Calculated properties

## Ti<sub>2</sub>SnS<sub>4</sub>Te<sub>2</sub> (Cm, No. 8)
r2SCAN+D3(BJ) results
average volume per atom: 24.5 Å³ per atom

## Ag<sub>2</sub>Au<sub>2</sub>As<sub>3</sub>PO<sub>8</sub> (Pm, No. 6)
rev-vdW-DF2 results
average volume per atom: 15.3 Å³ per atom

## Sr4Ca4MgAg3 (P1)
PET-OMat-S (machine-learned potential) results
average volume per atom: 36.8 Å³ per atom

## BaCuSO (Pmmm)
r²SCAN results
average volume per atom: 20.1 Å³ per atom

## Ga<sub>4</sub>AlP<sub>3</sub>Sb<sub>2</sub> (Cm, No. 8)
r²SCAN results
average volume per atom: 23.4 Å³ per atom

## NbCr<sub>2</sub>Se<sub>6</sub> (C2/m, No. 12)
r2SCAN+rVV10 results
average volume per atom: 21.2 Å³ per atom

## MgTe (R-3m, No. 166)
HSE06+D3 results
average volume per atom: 32.9 Å³ per atom
lab value: MgTe (P63mc): volume = 32.42 Å³/atom (diffraction)

## Pb<sub>2</sub>Sn<sub>2</sub>Se<sub>3</sub>Te (Pmm2, No. 25)
PET-OMat-S (machine-learned potential) results
average volume per atom: 30.4 Å³ per atom

## Cd<sub>2</sub>ZnS<sub>2</sub>Te (Imm2, No. 44)
HSE06 results
average volume per atom: 26.5 Å³ per atom

## In2GaAlSe6 (C2/c)
r²SCAN results
average volume per atom: 26.6 Å³ per atom

## Ta2W4Ga5B3 (C2)
PBEsol results
average volume per atom: 13.7 Å³ per atom

## TlCdBr<sub>3</sub> (Pnma, No. 62)
PBEsol results
average volume per atom: 29.1 Å³ per atom
lab value: volume = 29.86 Å³/atom (diffraction)

## L12 CrPt<sub>3</sub>
LDA results
average volume per atom: 14.1 Å³ per atom
lab value: volume = 14.52 Å³/atom (diffraction)

## Ba<sub>2</sub>MoW<sub>5</sub>Se<sub>6</sub> (Pm, No. 6)
PBEsol results
average volume per atom: 21.9 Å³ per atom

## PbSnBeSe<sub>3</sub> (P2<sub>1</sub>/m, No. 11)
PBEsol results
average volume per atom: 25.9 Å³ per atom

## IrNi2Pd3 (Amm2)
r²SCAN results
average volume per atom: 13.7 Å³ per atom

## Be<sub>2</sub>SbN<sub>3</sub> (Cmc2<sub>1</sub>, No. 36)
HSE06 results
average volume per atom: 9.6 Å³ per atom

## GdHg (Pm-3m, No. 221)
r²SCAN results
average volume per atom: 26.0 Å³ per atom
lab value: volume = 25.72 Å³/atom (diffraction)

## Pd3Au3Ag3In4Sn2 (R3)
PBEsol results
average volume per atom: 19.6 Å³ per atom

## Cs2NbBr2I4 (C2/m)
PBEsol results
average volume per atom: 38.6 Å³ per atom

## Hf<sub>2</sub>ZrNi (P4/mmm, No. 123)
r²SCAN results
average volume per atom: 19.0 Å³ per atom

## Hf<sub>2</sub>Ta<sub>3</sub>Si<sub>4</sub> (P2<sub>1</sub>/c, No. 14)
PBEsol results
average volume per atom: 16.0 Å³ per atom

## SrMg<sub>5</sub>Te<sub>6</sub> (C2/m, No. 12)
r²SCAN results
average volume per atom: 28.2 Å³ per atom

## Fe<sub>4</sub>Ni (R-3m, No. 166)
PBEsol results
remark: doubtful
average volume per atom: 10.2 Å³ per atom

## 12H-CdI<sub>2</sub> (P-3m1, No. 164)
LDA results
average volume per atom: 33.3 Å³ per atom
lab value: CdI2 (P3m1): volume = 35.47 Å³/atom (diffraction)

## Hf2CuGa2 (P4/mbm)
PBEsol results
average volume per atom: 16.7 Å³ per atom

## K<sub>2</sub>NaPb<sub>2</sub>Cl<sub>8</sub> (P-1, No. 2)
PBEsol results
remark: doubtful: it relaxed to a cell whose proportions differ from the given one's by over 8%
average volume per atom: 35.8 Å³ per atom

## Nb<sub>4</sub>CrN<sub>5</sub> (I4/m, No. 87)
r²SCAN results
average volume per atom: 10.4 Å³ per atom

## MgIrGe (P-62m, No. 189)
SevenNet-0 (machine-learned potential) results
average volume per atom: 16.2 Å³ per atom

## Ba<sub>5</sub>O<sub>4</sub> (I4/m, No. 87)
r2SCAN+D3(BJ) results
average volume per atom: 24.0 Å³ per atom

## Pb7S2Se2Te3 (P-1)
PBEsol results
remark: doubtful: it relaxed to a cell whose proportions differ from the given one's by over 8%
average volume per atom: 29.7 Å³ per atom

## Ti<sub>8</sub>V<sub>4</sub>Pd<sub>3</sub>Au (Cm, No. 8)
PET-OMAD-S (machine-learned potential) results
average volume per atom: 14.9 Å³ per atom